First-principles data

crystal; symmetry; case; method; remark; result; expt.
SiHfCN; P4/mmm; -; DFT (PBE); -; "density 8.781 g/cm³; mean distance to the nearest neighbour 2.159 Å; lattice constant a 3.054 Å; lattice constant c 4.717 Å; mean distance from the Si site to its 6 nearest neighbours 2.226 Å"; -
Al1 Ba2 O6 Ta1; P4/mmm; applied [100]–[001] shear of +5.4%; HSE06@PBE; -; calculated smallest direct gap 3.054 eV; -
Pd3Cu; Cmmm; +0.8% biaxial strain in the (001) plane; DFT (PBEsol); doubtful; energy relative to the unstrained cell 1.596 meV/atom; -
Bi2 S1 Te2; Cm; -; HSE06@PBE; -; calculated band gap 0.50 eV; Bi2 S1 Te2 (R-3m): band gap 0.22 eV (polycrystal, from the Seebeck coefficient against temperature)
ordered In0.8Al0.2P; R3m; -; DFT (r2SCAN); -; calculated smallest direct gap 1.236 eV; In0.8Al0.2P (P63mc): band gap 1.8 eV (nanostructure, 300 K, broad cathodoluminescence peak assigned to the shell)
As1 Ge1 P1 Zn1; I212121; -1% [010] uniaxial strain; HSE06@PBE; -; calculated smallest direct gap 1.303 eV; -
Si2GeSn; P3m1; +0.8% uniaxial strain along [11-20]; GFN1-xTB (tight binding); -; volume 25.0 Å³ per atom; -
Ge1 Sb4 Sn1 Te8; Cm; (100) biaxial strain, ε = -1.5%; PBE+D3(BJ); -; volume 30.6 Å³ per atom; -
SnPtS2Se2; Pm; -; hybrid DFT (HSE06); -; calculated band gap 0.78 eV; -
ScTaO4; Cmmm; -; MACE-MPA-0 (machine-learned potential); without LO-TO splitting; top optical phonon 775 cm⁻¹; -
ordered Cd0.5Zn0.5Se; P3m1; -; PET-MAD-S 1.6 (machine-learned potential); -; volume 25.7 Å³ per atom; -
B4 Mn11 Nd1 Tb2; P6/mmm; -; DFT (PBE); -; energy of formation -0.17 eV per atom; -
I1 Li1 O6 Pb2; Fm-3m; -; DFT (PBE); doubtful; hole mass (harmonic mean over directions) 1.759 m_e; -
Co3 Fe1; Pm-3m; -; DFT (PBE); -; net moment 1.86 μB per atom; -
As1 Nb1 O5; P4/nmm; -; DFT (PBE); -; volume 13.6 Å³ per atom; -
Cr3 P1 Sn1; P-421m; -; DFT (PBEsol); doubtful; energy of formation 0.12 eV per atom; -
Co2 Si1; P63/mmc; at 3 GPa; DFT (PBEsol); -; density of states within about 0.2 eV of the Fermi level 0.917 states/eV per atom; -
ordered W0.5Mo0.5O3; P21; -1.5% [010] uniaxial strain; PW91; doubtful; mean electron mass 0.52 electron masses; -
B4 Rh5; P63/mmc; -1.5% uniaxial deformation along [11-20], cell otherwise fixed; DFT (r2SCAN); doubtful; density of states within about 0.4 eV of the Fermi level 0.307 states/eV per atom; -
Mo1 N4 Nb3; Pm-3m; -; DFT (PBE); -; volume 10.6 Å³ per atom; -
ordered WS1.5Se0.5; P3m1; -; PBE+D3(BJ); -; volume 18.0 Å³ per atom; -
PdNi; P-6m2; +0.75% biaxial strain in the (10-10) plane; AM05; -; "density of states within about 0.2 eV of the Fermi level 1.941 states/eV per atom; mean Fermi velocity 2.192 10⁵ m/s; spin polarisation near the Fermi level -82.04 %; largest spin moment on one atom 0.871 μB; energy relative to the unstrained cell 1.434 meV/atom; mean in-plane stress, positive in tension 2.297 GPa"; -
ScTeCl; -; sheet; DFT (PBEsol); without LO-TO splitting; top optical phonon 298 cm⁻¹; -
AuCrO2; C2/m; -; DFT-LDA; -; bulk modulus 196 GPa; -
ordered Sn0.5Si0.5O2; P21; -; DFT (r2SCAN); -; calculated band gap 3.83 eV; -
Mo1 Nb1 Se8 W2; Pmm2; +1.5% biaxial strain in (010), no Poisson relaxation; r2SCAN+D3(BJ); -; calculated band gap 0.00 eV; -
S1 Sn1; -; two-dimensional crystal, uniaxial strain of +3.2% parallel to the shortest primitive vector, no Poisson relaxation; GLLB-SC; doubtful: the k-points may have missed a band edge, or a crossing of bands; calculated band gap 2.34 eV; -
PbSnAs2; R3m; -; r2SCAN+rVV10; -; volume 33.5 Å³ per atom; -
ordered Zr0.5Ti0.5C; P4/mmm; -; DFT (r2SCAN); -; density of states within about 0.2 eV of the Fermi level 0.130 states/eV per atom; -
Cd4 S3 Sn1 Te2; I4mm; -; MACE-MPA-0 (machine-learned potential); -; volume 26.0 Å³ per atom; -
ordered Cd0.2Hg0.8S; I-4m2; -; RPBE; doubtful: it includes the strain energy of another functional's geometry; energy of formation -0.07 eV per atom; -
D022 NbPd3; I4/mmm; (100) biaxial strain, ε = +2.4%; DFT (PBE); -; "density of states within about 0.2 eV of the Fermi level 0.491 states/eV per atom; mean Fermi velocity 4.459 10⁵ m/s; energy relative to the unstrained cell 11.64 meV/atom; mean in-plane stress, positive in tension 4.675 GPa"; -